| Compound | Symmetry | Case | Functional | Result | experimental value |
|---|---|---|---|---|---|
| Cu2SiTe2Se | Cmc21 | neutral Se vacancy | DFT (r2SCAN) | change in net magnetic moment per vacancy 0.00 Bohr magnetons | - |
| orthorhombic ZnSrO2 | #62 | - | r²SCANh | calculated energy gap 3.67 eV | ZnSrO2 (Pnma): band gap 3.95 eV (nanostructure, optical absorption edge) |
| NaSbN2 | R-3m | - | r²SCAN+rVV10 | ΔEf -0.06 eV/atom | - |
| Cd2Al2S5 | P-3m1 | - | G0W0 from r²SCAN (with r²SCAN's spin-orbit coupling added) | calculated lowest direct energy gap at the G0W0 level including spin–orbit interaction 2.62 eV; calculated difference between the direct and fundamental band gaps (G0W0+SOC) 0.08 eV | - |